DFT results

Experiment gives Mg2Si (Fm-3m) a = 6.34 Å (300 K). Calculations on antifluorite Mg2Si with SCAN yield a unit cell dimension a of 6.314 angstrom. With DD-RSH-CAM, we obtain for Ba2SmInTe5 (Cmc21, orthorhombic) (on the r2SCAN+rVV10 structure) (remark: 4f levels left out) a calculated lowest direct bandgap of 1.60 eV. When In2O3 (Ia-3) is measured, the volume is 12.94 Å³/atom (diffraction). With MS2, we obtain for bixbyite In2O3 (Ia-3, cubic) an average volume per atom of 13.1 Å³/atom. As measured, Bi7O5F11 (C2) has a band gap of 4.05 eV (UV-vis diffuse reflectance). With B3LYP, we obtain for Bi7O5F11 (C2, monoclinic) (remark: it relaxed far from the starting structure) a calculated energy band gap of 5.62 eV. Experiment gives K (Im-3m) a longitudinal speed of sound of 2600 m/s, a transverse speed of sound of 1.23 km/s (at 12 MHz) and a Debye temperature of 90 K (approximate, from temperature dependence of 40K recoil-free fraction, Mössbauer f-factor). Calculations on K (Im-3m) with rev-vdW-DF2 yield a sound velocity, longitudinal of 2.42 km s⁻¹, a transverse sound velocity v_t of 1.12 km s⁻¹ and a θ_D of 83.5 K. Experimentally, ThO2 (Fm-3m) has a shear modulus of 97.2 GPa (single crystal, 298 K, Voigt-Reuss-Hill average of ultrasonic single-crystal constants), a Young's modulus of 248 GPa, a Poisson's ratio of 0.28 (cubic), a C11 of 367 GPa (fluorite, single crystal) and a C12 of 106 GPa (fluorite, single crystal). Calculations on cubic ThO2 with r²SCAN+rVV10 yield a G (polycrystalline average) of 96.0 GPa, an E_iso of 249 GPa, an orientation-averaged Poisson's ratio of 0.297, an elastic stiffness c11 of 376 GPa, an elastic stiffness c12 of 119 GPa and an elastic stiffness c13 of 119 GPa. Experimentally, Fe7C3 (Pnma) has a volume of 9.31 Å³/atom (diffraction). Calculations on o-Fe7C3 (Pnma, orthorhombic) with DFT-PBE yield an average volume per atom of 9.1 Å³/atom. Measurements on Fe2O3 (R-3c) find a C33 of 299.2 GPa (single crystal, 298 K, ultrasonic), a C44 of 85 GPa (hematite, single crystal, 298 K, sample quality questionable) and a C66 of 93.5 GPa (hematite, single crystal). With revTPSS, we obtain for hematite (Fe2O3) an elastic stiffness c33 of 276 GPa, an elastic stiffness c44 of 73.5 GPa and an elastic stiffness c66 of 80.0 GPa. Experimentally, EuCdGeSe4 (Ama2) has a = 10.752, b = 10.627, c = 6.674 Å (293 K, X-ray diffraction, on the paper's own axes). Calculations on EuCdGeSe4 (Ama2, orthorhombic) with HSE06+D3 yield a unit cell dimension a of 10.566 angstrom, a unit cell dimension b of 10.441 angstrom and a lattice constant c of 6.621 angstrom. In experiments on Fe3Al2Si3O12 (Ia-3d), a = 11.526 Å (almandine). Calculations on Fe3Al2Si3O12 (Ia-3d) with PBE+D3 (remark: D3 may have made this false) yield a unit cell dimension a of 11.542 angstrom. In experiments on K2Hg(CN)4 (Fd-3m), a = 12.76 Å (spinel). Calculations on K2Hg(CN)4 (Fd-3m, cubic) with r²SCAN+D3 yield a unit cell dimension a of 12.742 angstrom. As measured, Mg3Sb2 (P-3m1) has a = 4.568, c = 7.229 Å (α). With optB86b-vdW, we obtain for Mg3Sb2 (P-3m1) a unit cell dimension a of 4.565 angstrom and a lattice constant c of 7.238 angstrom. With r²SCAN+D3, we obtain for C15 Laves phase CeIr2 a Ce spin magnetic moment m_s of 0.29 μ_B. Calculations on titanite-type CaSi2O5 (C2/c, monoclinic) with vdW-DF-cx yield an elastic stiffness c33 of 357 GPa, an elastic stiffness c44 of 21.1 GPa and an elastic stiffness c66 of 88.7 GPa. With r²SCANh, we obtain for Fe2MnGa (Fm-3m) a ΔE_f of -0.03 eV/atom. Calculations on anglesite (PbSO4) with DFT-HSE06 yield a calculated lowest direct bandgap of 5.86 eV. In experiments on Gd4GaSbS9 (Aea2), the volume is 22.16 Å³/atom (293 K, diffraction). With revPBE+D3, we obtain for Gd4GaSbS9 (Aea2, orthorhombic) an average volume per atom of 21.2 Å³/atom. In experiments on Y3Al5O12 (Ia-3d), the optical gap is 6.2 eV (garnet, approximate, ultraviolet absorption). With G0W0 from r²SCAN, plus r²SCAN's shift by spin-orbit coupling, we obtain for YAG (Y3Al5O12) (Ia-3d, cubic) (on the r2SCAN structure) a calculated lowest direct bandgap of 7.41 eV. Calculations on Ba2CuTeO6 (C2/m, monoclinic) with B3LYP (remark: it relaxed far from the starting structure) yield a Cu spin magnetic moment m_s of 0.69 μ_B. Experimentally, Cu2CoSnS4 (I-42m) has a = 5.4, c = 10.796 Å (stannite, powder XRD). Calculations on stannite-type Cu2CoSnS4 with rev-vdW-DF2 yield a unit cell dimension a of 5.389 angstrom and a lattice constant c of 10.641 angstrom. In experiments on CaO (Fm-3m), the volume is 13.95 Å³/atom (298 K, diffraction). Calculations on rock-salt CaO (Fm-3m) with vdW-DF3-opt2 yield an average volume per atom of 13.7 Å³/atom. Calculations on cubic Laves phase LuAl2 (Fd-3m, cubic) with revPBE yield an average volume per atom of 19.8 Å³/atom. Experimentally, OsSe2 (Pa-3) has a formation enthalpy of -120.1 kJ/mol (298.15 K). Calculations on pyrite-type OsSe2 with RPBE yield a ΔE_f of -0.05 eV/atom. Measurements on Mn5Si3 (P63/mcm) find a = 6.91, c = 4.81 Å (hexagonal D8_8, 300 K). With r²SCAN+rVV10, we obtain for hexagonal Mn5Si3 (P63/mcm, hexagonal) a unit cell dimension a of 6.942 angstrom and a lattice constant c of 4.806 angstrom. Experimentally, PtS2 (P-3m1) has a formation enthalpy of -108.8 kJ/mol, or -0.3759 eV/atom. Calculations on 1T-PtS2 (P-3m1, trigonal) with DFT-PBEsol yield a ΔE_f of -0.43 eV/atom. In the lab, CeCoIn5 (P4/mmm) shows a = 4.601, c = 7.54 Å (tetragonal). With DFT-PBE, we obtain for CeCoIn5 (P4/mmm, tetragonal) a unit cell dimension a of 4.643 angstrom and a lattice constant c of 7.562 angstrom. Experiment gives BaTiO3 (Pm-3m) a band gap of 3.41 eV (thermal gap from high-temperature equilibrium conductivity (above 600 C), conductivity minimum vs PO2). With SCAN, we obtain for cubic BaTiO3 a calculated energy band gap of 2.17 eV. With DFT-r2SCAN, we obtain for Fe2P-type Pt2Ge (P-62m, hexagonal) a cohesion energy of 5.44 eV/atom. With RPBE, we obtain for Heusler Ru2MnGa an average volume per atom of 13.7 Å³/atom. In the lab, KF (Fm-3m) shows a longitudinal speed of sound of 4.63 km/s (rock salt, 300 K, Hill average of single-crystal constants, ultrasonic pulse), a transverse speed of sound of 2.587 km/s (298 K) and a Debye temperature of 336 K (calorimetric, low-temperature limit). With LAK, we obtain for KF (Fm-3m, cubic) a sound velocity, longitudinal of 5.11 km s⁻¹, a transverse sound velocity v_t of 2.76 km s⁻¹ and a θ_D of 335 K. Experimentally, Er2CdS4 (Fd-3m) has a = 11.1 Å (experimental value from ICSD). Calculations on Er2CdS4 (Fd-3m) with DFT-HSE06 yield a unit cell dimension a of 11.169 angstrom. Measurements on Ta4AlC3 (P63/mmc) find a shear modulus of 132 GPa, a Young's modulus of 324 GPa and a Poisson's ratio of 0.23 (β). With revTPSS, we obtain for Ta4AlC3 (P63/mmc) a G (polycrystalline average) of 161 GPa, an E_iso of 398 GPa, an orientation-averaged Poisson's ratio of 0.234, an elastic stiffness c11 of 465 GPa, an elastic stiffness c12 of 156 GPa and an elastic stiffness c13 of 154 GPa.